Calculated properties

With GGA-PBE, we obtain for Co2CuGe2 [Pmma] a largest spin moment on one atom of 0.420 μB. Calculations on MoW3O12 [I4mm] (+0.8% uniaxial deformation along [001]) with MS2 (remark: doubtful) yield a hole mass (harmonic mean over directions) of 1.635 m_e. Calculations on WO3 [P4/nmm] with MACE-MPA-0 (machine-learned potential) yield a volume of 14.5 Å³ per atom. When it is measured, the volume is 13.83 Å³/atom (diffraction). With GW (G0W0@PBE), we obtain for orthorhombic perovskite TiBaO3 (ε_biax = +2% in the (010) plane) a calculated band gap of 3.79 eV. In the lab, unstrained TiBaO3 (P4mm) shows a band gap of 3.3 eV. With LDA, we obtain for CoCuGa3 [P3m1] (on the lattice of CoCuAl3) a density of states within about 0.2 eV of the Fermi level of 0.288 states/eV per atom. Calculations on GaIn2P3 [Cm] (Cm-ordered) with r²SCAN (remark: doubtful: it includes the strain energy of another functional's geometry) yield an energy relative to the Imm2 order of 8.585 meV/atom. Calculations on Au2In3Bi [R3m] with rSCAN (remark: doubtful: it includes the strain energy of another functional's geometry) yield an energy of formation of -0.18 eV per atom. Calculations on 3C-SiC [F-43m] (ε_biax = -0.5% in the (111) plane) with HSE06@PBE yield a calculated smallest direct gap of 5.742 eV. In experiments on unstrained SiC (3C, F-43m), the smallest direct gap is 6.0 eV (298 K).